{"compound": "hexagonal Sr2Cu3Al6(10-10) surface", "space_group": "P-62m, hexagonal", "system": "thickness t = 13.4 Å", "method": "v2-sregTM", "electronic DOS in a window of about ±0.2 eV centered on the Fermi energy [states/eV per atom]": 0.366}
{"compound": "rhombohedral BaBiO3(11-20) surface", "system": "thickness t = 12.4 Å", "method": "HSEsol", "E_vac − E_VBM [eV]": 5.5}
{"compound": "monoclinic Ti7CuAl6", "space_group": "P2/m, monoclinic", "system": "neutral Al monovacancy (site 3 of 3), 28-atom host supercell", "method": "r2SCAN+rVV10", "electronic DOS in a window of about ±0.4 eV centered on the Fermi energy [states/eV per atom]": 0.902}
{"compound": "hexagonal Hf6PtIn2", "space_group": "P-62m, hexagonal", "system": "neutral Hf on the In site, 27-atom host supercell", "method": "r2SCAN+SOC", "electronic DOS in a window of about ±0.4 eV centered on the Fermi energy [states/eV per atom]": 0.807}
{"compound": "orthorhombic CaPtZn3(1 1 0) surface", "space_group": "Cmcm, orthorhombic", "system": "thickness t = 15.4 Å", "method": "r2SCAN", "nearest-neighbor distance averaged over all atoms [angstrom]": 2.596, "extent of the slab's atomic coordinates along the surface normal [angstrom]": 13.42, "shortest interatomic distance d_min [angstrom]": 2.444}
{"compound": "triclinic Au2C3Se3", "space_group": "P-1, triclinic", "method": "PET-OMAD-S (machine-learned potential)", "E_form [eV/atom]": 0.2}
{"compound": "orthorhombic NbPd2", "space_group": "Immm, orthorhombic", "system": "substitutional In on the Pd site, 1-in-18 replacement", "method": "OFR2", "remark": "doubtful: it includes the strain energy of another functional's geometry", "substitution energy E_sub [eV]": 0.4}
{"compound": "tetragonal Pd4Zn2GaSn", "space_group": "P4/mmm, tetragonal", "system": "substitutional Ni on the Zn site (14-fold site), 1-in-8 replacement", "method": "r2SCAN+rVV10", "remark": "doubtful: it includes the strain energy of another functional's geometry", "substitution energy E_sub [eV]": 0.5}
{"compound": "tetragonal ordered Y4Ge2.5Sn0.5", "space_group": "I-4, tetragonal", "system": "substitutional Sb on the Ge site (site 1 of 2), 1-in-10 replacement", "method": "r2SCAN+SOC", "substitution energy E_sub [eV]": -0.3}
{"compound": "trigonal FeCo3Ni2(11-20) surface", "space_group": "P3m1, trigonal", "system": "thickness t = 6.1 Å", "method": "PBEsol", "surface energy [J m-2]": 2.8}
{"compound": "monoclinic BaAg2SiS2Te2", "space_group": "C2, monoclinic", "method": "r2SCAN+SOC", "orientationally averaged effective hole mass (harmonic average) [m0]": 0.472}
{"compound": "orthorhombic SrSnO3", "space_group": "Imma, orthorhombic", "system": "substitutional Rb on the Sr site, 1-in-6 replacement", "method": "HSE06", "theoretical maximum gap around the Fermi energy [eV]": 3.205, "theoretical ε(lowest unoccupied) − ε(highest occupied) [eV]": 0.000, "measured": "SrSnO3 (Pnma): optical gap = 3.88 eV (298 K, direct allowed transition, undoped, UV-visible absorption)"}
{"compound": "triclinic Ir3Pt2Ni", "space_group": "P-1, triclinic", "method": "PBEsol", "electronic DOS in a window of about ±0.4 eV centered on the Fermi energy [states/eV per atom]": 1.317}
{"compound": "triclinic HFeO2", "space_group": "P1, triclinic", "method": "LDA+U", "maximum atom-resolved spin moment [Bohr magnetons]": 4.288, "measured": "HFeO2 (Pnma): ordered moment = 3.8 μB (powder, for Fe, quoted from Bocquet and Kennedy)"}
{"compound": "hexagonal PuCl3(0001) surface", "space_group": "P63/m, hexagonal", "system": "thickness t = 10.4 Å", "method": "PBEsol", "surface energy [J m-2]": 0.4}
{"compound": "tetragonal NaTlO2(1 0 1) surface", "space_group": "I41/amd, tetragonal", "system": "thickness t = 12.8 Å", "method": "OFR2", "remark": "doubtful: it includes the strain energy of another functional's geometry", "surface energy [J m-2]": 0.6}
{"compound": "Ba2PtAuAl4", "space_group": "Amm2", "system": "(010) surface, 10.7 Å film", "method": "HISS", "remark": "doubtful: it includes the strain energy of another functional's geometry", "surface energy [J m-2]": 1.1}
{"compound": "hexagonal Sc3RuAl3Sn2(10-10) surface", "space_group": "P-62m, hexagonal", "system": "thickness t = 6.0 Å", "method": "SevenNet-l3i5 (machine-learned potential)", "surface energy [J m-2]": 1.0}
{"compound": "tetragonal ordered Ga0.75Al0.25Sb", "space_group": "P-4m2, tetragonal", "system": "substitutional In on the Ga site (site 1 of 2), 1-in-12 replacement", "method": "r2SCAN", "substitution energy E_sub [eV]": 0.1}
{"compound": "monoclinic Cu4CoSi2S7", "space_group": "C2, monoclinic", "method": "HSE06", "remark": "not the ground state", "E_form [eV/atom]": -0.7}
{"compound": "Ca3Cu3Zn8", "space_group": "C2/m", "system": "neutral Zn vacancy (5-fold site), 28-atom cell", "method": "HSE06", "electronic DOS in a window of about ±0.4 eV centered on the Fermi energy [states/eV per atom]": 0.360}
{"compound": "β-GaS", "system": "substitutional Al on the S site, 1-in-16 replacement", "method": "HSE06", "theoretical maximum gap around the Fermi energy [eV]": 0.333, "theoretical ε(lowest unoccupied) − ε(highest occupied) [eV]": 0.000, "measured": "undoped GaS (P63/mmc): band gap = 2.5 eV"}
{"compound": "bcc Ta", "system": "Ni at a substitutional site, 1-in-32 replacement", "method": "r2SCAN", "substitution energy E_sub [eV]": 0.2}
{"compound": "triclinic ordered LaAl0.25Ga0.75O3", "space_group": "P-1, triclinic", "method": "r2SCAN", "remark": "doubtful: this method may have relaxed the cell to another structure than the given one", "static dielectric constant": 29}
{"compound": "cubic HfZrRuCo", "space_group": "F-43m, cubic", "method": "PET-OMat-S (machine-learned potential)", "lowest q = 0 optical phonon frequency ν_opt (minus sign if imaginary) [cm⁻¹]": 150.1}
{"compound": "ZrTa2Ir2Ga2", "space_group": "R-3m", "method": "r2SCAN+SOC", "electronic DOS in a window of about ±0.2 eV centered on the Fermi energy [states/eV per atom]": 0.235}
{"compound": "BeHg3S4", "space_group": "P-43m", "method": "SevenNet-0 (machine-learned potential)", "bulk modulus B0 [GPa]": 54}
{"compound": "tetragonal Y3Rh2Sn", "space_group": "P4/mmm, tetragonal", "method": "PBEsol", "electronic DOS in a window of about ±0.2 eV centered on the Fermi energy [states/eV per atom]": 0.509}
{"compound": "monoclinic AsS2", "space_group": "C2, monoclinic", "system": "isolated sheet, thickness of 3 layers", "method": "optB88-vdW", "E_vac − E_VBM [eV]": 5.8}
{"compound": "orthorhombic TaMoIr2Co4", "space_group": "Amm2, orthorhombic", "system": "neutral Ta monovacancy, 32-atom supercell, referenced to the pure elements", "method": "r2SCAN", "formation energy E_f [eV]": 3.6}
{"compound": "TaFeGe", "space_group": "P-62m", "system": "(10-10) surface, 21.4 Å film", "method": "PBEsol", "theoretical band gap [eV]": 0.0}
{"compound": "monoclinic ordered InSbSe0.5Te2.5", "space_group": "Cm, monoclinic", "system": "neutral In self-interstitial, 30-atom supercell, referenced to the pure elements", "method": "rVV10", "formation energy E_f [eV]": 0.7}